{"formula": "ScSCl", "sg": "Pmmn", "xc": "r²SCAN, of the electrons alone", "birefringence δ": 0.506, "index of refraction (n)": 2.218}
{"formula": "CsCl-type YZn", "xc": "DFT (PBE)", "heat of formation [eV/atom]": -0.4, "experiment": "formation enthalpy -89.7 kJ/mol, or -0.465 eV per atom (give or take 0.023, extrapolated from higher temperatures, at 298 K, from the vapour pressure of zinc)"}
{"formula": "SrMg2Sb2", "sg": "P-3m1", "xc": "r²SCAN+rVV10", "min. optical phonon freq. (Γ point) [cm-1]": 78, "maximum phonon frequency ω_max at Γ (with NAC) [cm-1]": 265, "average frequency ω_avg of the polar lattice vibrations [cm-1]": 139}
{"formula": "Rb2WO2F4", "sg": "Cm, no. 8", "xc": "r2SCAN meta-GGA", "volume [Å3/atom]": 17}
{"formula": "PdRhO2 delafossite", "xc": "phonons alone in r²SCAN, at 300 K", "mean free path of conduction electrons at 300 K with the r2SCAN meta-GGA [nm]": 19.4}
{"formula": "AcN", "sg": "Fm-3m", "xc": "r²SCAN+rVV10", "heat of formation [eV/atom]": -1.4}
{"formula": "RbBa2SbS5", "sg": "I4/mcm", "xc": "an independent-particle absorption spectrum (r²SCAN, shifted to HSE06's gap)", "IPA optical dielectric constant": 5.04, "zero-frequency birefringence at the independent-particle level": 0.048, "independent-particle refractive index in the long-wavelength limit": 2.25, "polarization-dependent absorption edge shift [eV]": 0.01, "calculated absorption onset relative to the band gap [eV]": 0.43}
{"formula": "lithium metaphosphate", "sg": "Cc, no. 9", "xc": "r²SCAN+rVV10", "E_compound − E_competing phases [meV per atom]": 27}
{"formula": "WMo2Se2S4", "sg": "P3m1, no. 156", "xc": "r²SCAN+D4", "magnetic moment per atom [μB/atom]": 0.0}
{"formula": "BaBe2B2N4", "sg": "Amm2, no. 38", "xc": "r2SCAN meta-GGA", "calculated E_g (direct) [eV]": 0.96}
{"formula": "La4Ac2B2N7", "sg": "C2/m, no. 12", "case": "wavelength: 633, thickness: 10", "xc": "r²SCAN+rVV10, for the best-conducting or the mean polarisation", "lowest plasmon energy for the most conductive or the average polarisation [eV]": 0.73, "ħω at interband Im ε = 1 (best-conducting or mean polarization) [eV]": 1.02}
{"formula": "NaZn2ScO4", "sg": "R3m, no. 160", "xc": "HSE06 hybrid DFT", "volume [Å3/atom]": 12}
{"formula": "Cs2Nb3Sn5I", "sg": "P-6m2, no. 187", "xc": "r2SCAN meta-GGA", "intermediate plasma frequency ω_p normalized to the smallest ω_p": 13.0}
{"formula": "LuSiB3O8", "sg": "Pna21, no. 33", "xc": "r2SCAN meta-GGA", "heat of formation [eV/atom]": -3.0}
{"formula": "BiSeI", "sg": "Pnma", "xc": "r²SCAN, of the electrons alone, at long wavelengths", "birefringence δ": 0.636, "index of refraction (n)": 3.042}
{"formula": "Al2Hf5N3", "sg": "R-3m, no. 166", "xc": "r²SCAN, from the optical spectrum", "conduction-electron plasma energy [eV]": 3.33}